Simulation summary

Crystal, Symmetry, Case, lab value, Theory, Remark, Result
NbW, P4/nmm, -, -, vdW-DF3-opt2, doubtful, ΔE vs. Fd-3m order 21.07 meV/atom
Sc2Al2GaN5, R-3m, -, -, PET-OMat-S (machine-learned potential), -, polycrystalline shear modulus in the Voigt-Reuss-Hill approximation 124.2 GPa; modulus of elasticity (Hill average) 311.9 GPa; elastic stiffness constant C11 429.0 GPa; elastic stiffness constant C12 127.8 GPa; elastic stiffness constant C13 82.78 GPa; elastic stiffness constant C33 468.7 GPa
MgScAu, P-62m, -, -, r2SCAN+SOC, -, N(E) within ~0.2 eV of E_F 0.789 states/eV per atom
Rb5AgO2S, P4/mmm, -, -, MACE-MPA-0 (machine-learned potential), -, softest optical mode frequency at q = 0 (negative if unstable) 36.52 cm-1
BaTa2As2O11, R-3m, [1-100]–[11-20] shear strain: +1.5%, -, r²SCAN, -, theoretical E_g^dir 3.235 eV
BaPtN, P42/mmc, -, -, LDA, -, volume 20.0 A^3/atom
Fe7Ni, Cmmm, -, -, PET-OMat-S (machine-learned potential), without LO-TO splitting, highest Γ-point phonon frequency 305 cm-1
C14H8Se2, P21/c, -, -, HSE12, -, conduction-band effective mass 1.94 m_0
Ti3Ni4, R-3, -, -, r²SCAN, -, N(E) within ~0.4 eV of E_F 0.786 states/eV per atom
In2PAs, Pm, -, -, GFN1-xTB (tight binding), -, softest optical mode frequency at q = 0 (negative if unstable) 21.18 cm-1
Ca5B3O9F, Cm, -, -, LAK, -, strong-absorption onset (α = 10 μm⁻¹) 6.896 eV; reflectance at 589 nm 6.520 %; refractive index at 589 nm 1.686; extinction coefficient at 589 nm 0.000; refractive index at 193 nm 2.044; extinction coefficient at 193 nm 0.091
Ti4N3, I4/mmm, -, -, r²SCAN, -, unit cell dimension a 4.215 Å; c 8.513 Å; theoretical density 5.128 g/cm^3; mean NN distance 2.064 Å; d_min(N–first shell) 2.004 Å; distance from N to its farthest first-shell neighbor 2.128 Å
FeGaI6, Cm, at 0.5 GPa, -, mTASK, -, net magnetization 0.62 μB/atom
C10H6Se2, P-1, -, -, TM, -, theoretical VBM–CBM gap 2.40 eV
K3AlF6, I4/m, -, "K3AlF6 (tetragonal, I41/a): formation enthalpy = -3326.3 kJ/mol (298 K)", PET-MAD-S 1.6+D3(BJ) (machine-learned potential), -, formation enthalpy -3.49 eV per atom
C8H16N2O8S2, P-1, at 4.5 GPa, -, HSE06+D3, -, distance from H to its farthest first-shell neighbor 1.334 Å; volume change -13.16 %
Ba2SrBr6, P-62m, -, -, GGA-PBEsol, -, formation enthalpy -2.37 eV per atom
B2 CdLa, -, -, -, r2SCAN+SOC, doubtful: it includes the strain energy of another functional's geometry, formation enthalpy -0.38 eV per atom
Sb3Ga2N5, I-4m2, -, -, LDA, -, N(E) within ~0.2 eV of E_F 0.221 states/eV per atom
double perovskite Sr2AlTaO6, Fm-3m, -, -, HSE, -, formation enthalpy -3.21 eV per atom
HfZrS3Te, P3m1, -, -, rev-vdW-DF2, -, N(E) within ~0.2 eV of E_F 0.246 states/eV per atom
ordered HgS0.5Te0.5, I-42d, -, -, r²SCAN, -, polycrystalline shear modulus in the Voigt-Reuss-Hill approximation 14.07 GPa; modulus of elasticity (Hill average) 38.45 GPa; elastic stiffness constant C11 58.60 GPa; elastic stiffness constant C12 42.47 GPa; elastic stiffness constant C13 43.01 GPa; elastic stiffness constant C33 58.48 GPa
Ti4CoCu, P4/mmm, -0.5% biaxial strain in the (110) plane, -, r²SCAN, -, volume 14.8 A^3/atom
V3Mo4, I4/mmm, (110) in-plane biaxial strain of -1.5%, -, PET-OMAD-S (machine-learned potential), -, volume 14.0 A^3/atom
NbPt2, Immm, -, -, WC, -, formation enthalpy -0.74 eV per atom
SrMoO4, I41/amd, -, SrMoO4 (I41/a): volume = 14.71 Å³/atom (diffraction), PET-MAD-S 1.6 (machine-learned potential), -, volume 16.8 A^3/atom
MgPtGa, I4mm, -, -, WC, -, N(E) within ~0.2 eV of E_F 0.279 states/eV per atom; mean magnitude of the group velocity on the Fermi surface 8.397 10⁵ m/s
Co3GeSi, Cmcm, -1.6% biaxial strain in the (001) plane, -, GGA-PBEsol, doubtful, energy difference ΔE with respect to the unstrained lattice 6.429 meV/atom
La2ScO2, I4/mmm, -, -, HSE, -, volume 27.9 A^3/atom
BeSn2HgSe4, P2/m, -, -, PET-OMat-S (machine-learned potential), -, softest optical mode frequency at q = 0 (negative if unstable) -272.4 cm-1
YRu2Cu3, P6/mmm, -, -, HSE, -, softest optical mode frequency at q = 0 (negative if unstable) -32.43 cm-1
Cu2SnSb, P-6m2, -, -, PET-OMat-S (machine-learned potential), without LO-TO splitting, highest Γ-point phonon frequency 217 cm-1